HSE06+D3(BJ) run on C2H6O2 [P212121] finished: calculated energy gap = 7.39 eV
DFT-PBEsol run on Na2BaSiSe4 [I-42m] finished: static ε_r = 11.4
GW (G₀W₀@r2SCAN) run on LiNCO [R3m] finished: calculated energy gap = 8.10 eV
DFT (r2SCAN) run on CrRuP [Pnma] finished: longest Cr bond length in the first coordination shell = 3.266 angstrom
hybrid DFT (HSE06) run on InPtAu6 [I4/mmm] finished: calculated energy gap = 0.00 eV
HISS run on CaCuO2 [Cmmm], ε_biax = +1.5% in the (010) plane finished: E_strained − E_unstrained = 4.946 meV atom⁻¹, average in-plane stress (tensile positive) = 4.447 GPa
N12 run on tetragonal SrSnO3 [I4/mcm], +3% biaxial strain in the (001) plane finished: E_strained − E_unstrained = 18.27 meV atom⁻¹, average in-plane stress (tensile positive) = 7.495 GPa
PBEsol+SOC run on Fe7Co5PtNi [P4mm], at a pressure of 20 GPa finished: density of states N(E) averaged over approximately E_F ± 0.4 eV = 1.014 states/eV per atom, maximum site-projected spin moment = 2.695 Bohr magnetons, largest absolute orbital contribution to an atom's magnetic moment = 0.061 Bohr magnetons
PET-OMat-S (machine-learned potential) run on LaAg4In [Cmmm] finished: heat of formation = -0.24 eV per atom
LAK run on RaPtCl6 [R-3m], +1.5% biaxial strain in the (0001) plane finished: absorption edge at α = 10 μm⁻¹ = 2.939 eV, power reflection coefficient at 589 nm = 14.76 %, index of refraction n for 589 nm light = 2.248, imaginary part of the refractive index at 589 nm = 0.001, index of refraction n for 193 nm light = 1.332, imaginary part of the refractive index at 193 nm = 0.535
hybrid DFT (HSE06) run on alpha-WB [I41/amd] finished: bulk modulus B = 373 GPa; vs experiment: bulk modulus = 381 GPa (powder, radial X-ray diffraction in a diamond anvil cell to 36 GPa)
DD-r2SCANH run on 2H-ScCuO2, shear strain of +2.4% between the [1-100] and [11-20] directions finished: calculated energy gap = 3.93 eV; vs experiment: unstrained ScCuO2 (3-layer polytype, R-3m): optical gap = 3.88 eV (powder, UV-vis absorption spectra)
hybrid DFT (HSE06) run on SrMgPd2Cd [I-4m2] finished: bulk modulus B = 60 GPa
MS-B86bl run on HfZrTiO6 [I4mm] (remark: doubtful: it includes the strain energy of another functional's geometry) finished: heat of formation = -3.08 eV per atom
SevenNet-0 (machine-learned potential) run on TiCoPtAl [Pmma], +0.75% uniaxial deformation along [010] finished: E_strained − E_unstrained = 0.236 meV atom⁻¹, uniaxial stress (tension positive) = 0.710 GPa
DFT-PBEsol run on Zr2N2O [I4/mmm], +3% biaxial strain parallel to (100), zero out-of-plane strain finished: static ε_r = 17.9
r2SCAN+D3(BJ) run on LiH4PCO3 [P21/c], +2.4% uniaxial strain along [010] (remark: doubtful) finished: direction-averaged hole mass m_h (harmonic mean) = 3.983 mₑ
DFT (r2SCAN) run on In2Ga3As4Sb [I-4m2], -1% uniaxial deformation along [100] finished: atomic volume = 26.0 Å³ per atom
DFT (r2SCAN) run on W3NbAl2N2 [P3m1] finished: power reflection coefficient at 589 nm = 47.94 %, index of refraction n for 589 nm light = 4.309, index of refraction n for 193 nm light = 2.233, imaginary part of the refractive index at 193 nm = 2.419
rev-vdW-DF2 run on bismuthinite (Bi2S3) [Pnma], +3% biaxial strain in the (100) plane finished: calculated energy gap = 1.17 eV; vs experiment: unstrained Bi2S3 (orthorhombic, Pnma): band gap = 1.3 eV
DFT (r2SCAN) run on NbPdSi [Pnma], -2.4% biaxial strain in the (010) plane finished: atomic volume = 14.8 Å³ per atom
DFT (r2SCAN) run on Sc3CoGa3Ge2 [P-62m], +1.5% uniaxial strain along [1-100] finished: mean transverse strain ε_trans = -0.331 %
r2SCAN+rVV10 run on lead metastannate (PbSnO3) [C2/m], ε_biax = -0.75% in the (001) plane finished: longest Sn bond length in the first coordination shell = 2.161 angstrom, ε_⊥ (normal to the (001) plane) = 0.563 %
DFT-PBEsol run on YHfNO2 [I212121], at a pressure of 20 GPa finished: direction-averaged hole mass m_h (harmonic mean) = 0.997 mₑ
hybrid DFT (HSE06) run on CdTe [P6422] finished: heat of formation = -0.47 eV per atom; vs experiment: CdTe (F-43m): formation enthalpy = -102 kJ/mol (293 K)
DFT (r2SCAN) run on Ta5Mn [Cmmm], ε_biax = -1.5% in the (001) plane finished: longest Ta bond length in the first coordination shell = 3.265 angstrom, ε_⊥ (normal to the (001) plane) = 1.618 %
vdW-DF3-opt2 run on AuPS2 [Pm] finished: CBM effective mass = 0.36 mₑ
r2SCAN+D3(BJ) run on NiAs-type aluminum arsenide finished: atomic volume = 17.7 Å³ per atom; vs experiment: AlAs (F-43m): volume = 22.67 Å³/atom (diffraction)
rVV10 run on Cr2MoTe6 [C2/m], with the lattice vectors of V2MoTe6 (remark: doubtful) finished: density of states N(E) averaged over approximately E_F ± 0.2 eV = 0.596 states/eV per atom, spin polarisation near the Fermi level = 12.12 %, maximum site-projected spin moment = 2.370 Bohr magnetons
DFT (r2SCAN) run on BaAg2GeSe3S [Cm], -1.5% biaxial strain in the (010) plane finished: atomic volume = 25.6 Å³ per atom
DFT-PBEsol run on tetragonal silver indium sulfide, ε_biax = +0.75% in the (001) plane finished: calculated minimum direct band gap = 0.239 eV; vs experiment: unstrained AgInS2 (chalcopyrite, I-42d): band gap = 1.9 eV
AM05 run on MoCrGaC [P-3m1] (remark: doubtful: it includes the strain energy of another functional's geometry) finished: heat of formation = -0.18 eV per atom